Calculated properties

Within r²SCAN + SOC, Na2AgPaCl8 (P2/m, monoclinic) is found to have a r2SCAN gap with SOC of 0.58 eV.
LaMg6Zn2 (P4/mmm) was studied in r²SCAN, where its imaginary part of the interband dielectric function at 3 eV equals 6.2 and its imaginary part of the interband dielectric function at 5 eV equals 2.3.
Within r²SCAN, Sc2InAl5 (Amm2) is found to have an average Sc Bader charge of 1.33 e, an average In Bader charge of -1.01 e and an average Al Bader charge of -0.33 e.
La2ScRh3Ge4 (P-4m2, tetragonal) was studied in r²SCAN, where its number of electrons in occupied 5d states per La atom equals 2.1, its centroid of the occupied La 5d PDOS (EF = 0) equals -2.42 eV, its number of electrons in occupied 4f states per La atom equals 0.2, its centroid of the occupied La 4f PDOS (EF = 0) equals -1.58 eV, its number of electrons in occupied 3d states per Sc atom equals 1.8 and its centroid of the occupied Sc 3d PDOS (EF = 0) equals -1.74 eV.
PtAu8 (I4/mmm, tetragonal) was studied in r²SCAN, where its volume equals 17 A^3/atom.
Co2PdTe4 (Fd-3m, cubic) was studied in HSE, where its theoretical electronic band gap equals 0.0 eV.
Within r²SCAN, full-Heusler Ni2ZrSn is found to have a volume of 15 A^3/atom. Measurements on it find a volume of 15.45 Å³/atom (diffraction).
Pb3V4O3F19 (Cc, monoclinic) was studied in HSE, where its theoretical minimum direct energy gap equals 3.38 eV and its theoretical energy gap including spin-orbit interaction equals 3.37 eV.
Within r²SCAN, CrRu (Cmmm, orthorhombic) is found to have a logarithmic volume derivative of the magnetic moment of 3.78 and a K of 198 GPa.
Within r²SCAN, Ag7Ga2Al2 (Imm2, orthorhombic) is found to have a lightness (L*) of 83, a color coordinate a* of 1, a b* of -1 and a chroma (C*ab) of 1.
Within r²SCAN, Ca3H5Cl (Cmcm, orthorhombic) is found to have a volume of 14 A^3/atom.
Within r²SCAN, Eu2ScSbO6 (Fm-3m, cubic) is found to have a magnetic moment of 1.4 Bohr magnetons per atom.
Within r²SCAN, Mg4Ir2InSn (P-6m2, hexagonal) is found to have a real permittivity ε′ at 633 nm of -4.0 and an imaginary part of the dielectric function at 633 nm of 16.
La5Mn2B6 (R-3m, rhombohedral) was studied in r²SCAN, where its number of electrons in occupied 5d states per La atom equals 2.3, its centroid of the occupied La 5d PDOS (EF = 0) equals -1.64 eV, its number of electrons in occupied 4f states per La atom equals 0.2, its centroid of the occupied La 4f PDOS (EF = 0) equals -1.36 eV, its number of electrons in occupied 3d states per Mn atom equals 5.6 and its centroid of the occupied Mn 3d PDOS (EF = 0) equals -2.47 eV.
RbSrVBr6 (P-31c, trigonal) was studied in r²SCAN+U+rVV10 shifted to the HSE06 gap, where its n(E ⊥ c) at 589 nm equals 1.81 and its refractive index for 589 nm light polarised parallel to the c-axis equals 1.79.
TaFeCoPt (Pmmm, orthorhombic) was studied in r²SCAN, where its average Ta Bader charge equals 1.39 e, its average Fe Bader charge equals 0.17 e, its average Co Bader charge equals -0.23 e and its average Pt Bader charge equals -1.33 e.